DFT results

In₃AlCl₆ (0 2 1) (space group Cmc2₁, no. 36) was studied in r2SCAN+rVV10, where its surface formation energy equals 0.16 J/m².
Within HSE06, 1:2 ordered perovskite barium magnesium tantalum oxide is found to have a calculated Eg (direct) of 5.06 eV.
SmPdSb₂ (1 0 2) (space group P4/nmm, no. 129) was studied in r2SCAN, where its surface formation energy equals 0.78 J/m².
Within r2SCAN+rVV10, for one domain at 0 K, Mg₂HgS₃ (space group Fdd2, no. 43) is found to have a magnitude of the longitudinal piezoelectric coefficient d33 along c of 0.2 pC/N.
Within r2SCAN, CuCoS₄ (space group P2₁/c, no. 14) is found to have a TDDFT absorption depth at 30.4 nm of 47.6 nm, a TDDFT absorption depth at 58.4 nm of 9.2 nm, a reflectance at a wavelength of 30.4 nm from time-dependent density functional theory of 0.46 % and a reflectance at a wavelength of 58.4 nm from time-dependent density functional theory of 27.0 %.
Within r2SCAN, Nb2V3Si4 (space group P21/c) is found to have an atomic volume of 13.9 Å³ per atom.
brown phase BaNd₂CuO₅ was studied in r2SCAN+U+rVV10 (remark: 4f moments left out; the magnetic order is undecided), where its maximum on-site magnetic moment equals 0.63 μ_B, its spontaneous magnetization equals 0.09 T and its energy by which FM order is favored over the best competing order equals 0.0 meV per magnetic atom.
Within r2SCAN, of the electrons alone, at long wavelengths, Bi₂₄O₃₃(PO₄)₂ (space group P222, no. 16) is found to have an optical anisotropy Δn of 0.049 and a refractive index n of 2.336.
Within isotropic Eliashberg theory in r2SCAN, Sc5S6 (space group C2/m) is found to have a Tc (iso. Eliashberg, r2SCAN, incl. any SOC correction) of 0.3 K.
Within Boltzmann equation in PET-MAD, on a structure that the potential relaxed and DFT didn't, AgGa₃As₂Se₂ (space group P4̄m2, no. 115) (temperature: 300, grain: 20) is found to have a κl,avg (grain size 20 nm, 300 K, MLIP-BTE) of 1.439 W/mK.
Within PBE0, thallium monochloride (TlCl) (space group Pm3̄m, no. 221) is found to have an atomic volume of 29.1 Å³ per atom. Measurements on TlCl (Pm-3m) find a volume of 29.68 Å³/atom (diffraction).
Ta₅Ge₃ (0 0 1) (space group I4/mcm, no. 140) was studied in r2SCAN, where its surface formation energy equals 2.04 J/m².
Within r2SCAN, Ag₃Cd₂ (1 0 0) (space group Fdd2, no. 43) is found to have a work function Φ of 4.38 eV.
Within r2SCAN, Ca5Ga2As6 (space group Pbam) is found to have an a-axis lattice thermal conductivity at 300 K (r2SCAN, phonon BTE) of 2.08 W/mK, a lattice thermal conductivity along the b axis at 300 K (BTE, r2SCAN) of 1.96 W/mK, a lattice thermal conductivity along [001] at 300 K obtained by solving the BTE with r2SCAN force constants of 3.82 W/mK, a Λ50 at 300 K (phonon BTE, r2SCAN) of 21.1 nm, a direction-averaged phonon thermal conductivity of the isotopically pure crystal at 300 K from the Boltzmann transport equation with r2SCAN of 2.64 W/mK and a relative weight of four-phonon processes in the scattering of heat-conducting phonons at 300 K (r2SCAN Boltzmann transport) of 5.7 %.
antiperovskite Ho₃InN was studied in r2SCAN (remark: 4f moments left out), where its net spin moment equals 0.00 μB/atom.
HfSe3 (space group P21/m) was studied in HSE06+D3, where its net spin moment equals 0.00 μB/atom.
Within r2SCANh, BiScO₄ (space group P2/c, no. 13) is found to have a static dielectric constant ε0 of 16.5.
Within r2SCAN with the gap of HSE06, with independent particles, Sr₄Fe₄O₁₁ (space group Cmmm, no. 65) is found to have an extinction coefficient κ of the film at a wavelength of 365 nm of 1.22 and a film refractive index at 365 nm of 2.83.
TiTeSe (space group P3m1, no. 156) was studied in r2SCAN+D4, where its shear modulus G equals 20 GPa and its E equals 48 GPa.
CsAg₂NbSe₄ (space group Ama2, no. 40) was studied in HSE06, where its calculated band gap Eg equals 2.37 eV.
tetragonal BaO2 (space group I4/mmm) was studied in r2SCAN+rVV10, where its ρ_calc equals 5.74 g cm⁻³, its formation energy ΔEcp relative to the most competing phases equals -197 meV atom⁻¹ and its cohesive energy per atom equals 4.81 eV/atom. Experimentally, it has a density of 5.43 g/cm³ (tetragonal).
Pa₃Au₄Zn₂ (3 1 0) (space group C2/m, no. 12) was studied in r2SCAN+rVV10, where its surface formation energy equals 1.67 J/m².
Within r2SCAN with independent particles and HSEsol's gap, In4SnS8 (space group R3m) (gap: own, wavelength: 589, thickness: 500) is found to have a variation of the optical absorption onset with polarisation of 0.04 eV, an α at λ = 589 nm of 0.71 per μm, a photovoltaic efficiency limit for an absorber thickness of 500 nm of 15.3 % and an electronic contribution to the relative permittivity at the independent-particle level of 6.46.
Within Boltzmann equation in r2SCAN, InV₂O₅ (space group C2/c, no. 15) (temperature: 300, grain: 50) (remark: without scattering by electrons or spins) is found to have an average lattice thermal conductivity at 300 K from the Boltzmann transport equation with r2SCAN of 6.73 W/mK, a lattice thermal conductivity along the least conductive direction at 300 K (BTE, r2SCAN) of 5.83 W/mK, a κL anisotropy (max/min) at 300 K from the r²SCAN phonon BTE of 1.25 and a r2SCAN orientationally averaged lattice thermal conductivity κ_lat for 50 nm grains at 300 K of 4 W/mK.
Within HSE06, PtAlO₄ (space group I4₁md, no. 109) is found to have a calculated Eg (direct) of 0.44 eV.
Within r2SCAN, BaW₄O₁₂ (space group P6/mmm, no. 191) is found to have a heat of formation of -2.47 eV/atom.
Within r2SCAN, the (010) surface of petedunnite (CaZnSi2O6) (space group C2/c) is found to have a surface formation energy of 0.95 J/m².
HgAlSbTe (space group R3m, no. 160) was studied in strained cells' stresses (r2SCAN+rVV10), where its P-wave modulus M as provided to AMSET equals 79 GPa.
BaAl2Se2S2 (space group Cccm) was studied in r2SCAN+rVV10, where its ρ_calc equals 3.63 g cm⁻³, its formation energy ΔEcp relative to the most competing phases equals 7 meV atom⁻¹ and its cohesive energy per atom equals 4.66 eV/atom.
SrRh₂B₂ (space group Fddd, no. 70) was studied in r2SCAN, where its net spin moment equals 0.00 μB/atom.
V₂MoRu (space group Fm3̄m, no. 225) was studied in r2SCAN, intrinsic part, bands filled at 300 K, where its r²SCAN intrinsic SHC for a spin current polarized along its flow direction equals 0 ħ/e S/cm and its spin Hall conductivity σSH from the r2SCAN meta-GGA equals -95 ħ/e S/cm.
Within r2SCAN, Sr₃CaTi₄O₁₂ (2 0 3̄) (space group C2, no. 5) is found to have an IP of 5.72 eV.